How well do first-principles methods describe C29H23OP (Cc)?

### Volume
| source | value | notes |
|---|---|---|
| rVV10 | 10.02 Å³/atom | calculated |
| experiment | 10.57 Å³/atom | 273 K, diffraction |